Simulation summary

According to HSE06, Gd3ScO (Pm-3m) (at 3 GPa) (remark: not the ground state) has a magnetic moment of 4.92 μB/atom. At the PBEsol level, Ca2MgS3 (Immm, orthorhombic) shows a volume of 20.7 Å³/atom. At the r2SCAN level, ZnTiO3 (P-1, triclinic) (-1% biaxial strain parallel to (001)) shows a calculated smallest direct gap of 3.692 eV. Experiment gives unstrained ZnTiO3 (R-3) a band gap of 3.1 eV. At the PET-OMat-S (machine-learned potential) level, MgZnS2 (P3m1, trigonal) (at 2 GPa) shows a mean lattice thermal conductivity at 300 K of 14.99 W/(m K), a lattice thermal conductivity across the c axis at 300 K of 15.98 W/(m K), a lattice thermal conductivity along the c axis at 300 K of 13.01 W/(m K) and a mean lattice thermal conductivity at 300 K with a single isotope of each element of 15.62 W/(m K). According to PET-OMat-S (machine-learned potential), tetragonal HfO2 has a volume of 11.2 Å³/atom. Experimentally, HfO2 (P21/c) has a volume of 11.53 Å³/atom (diffraction). At the HSE06 level, Hf3MoRu2 (P4/mmm, tetragonal) shows a density of states within about 0.2 eV of the Fermi level of 0.555 states/eV per atom, a shear modulus (Hill average) of 89.75 GPa, a Young's modulus (Hill average) of 233.7 GPa, an elastic constant C11 of 320.6 GPa, an elastic constant C12 of 169.4 GPa and an elastic constant C13 of 108.6 GPa. At the HISS level, FeBi2 (I4/mcm, tetragonal) (remark: doubtful) shows a lowest optical phonon at the zone centre (negative if imaginary) of -101.1 cm⁻¹. At the rev-vdW-DF2 level, Pt3S2Se4 (P3m1, trigonal) shows a volume of 20.2 Å³/atom.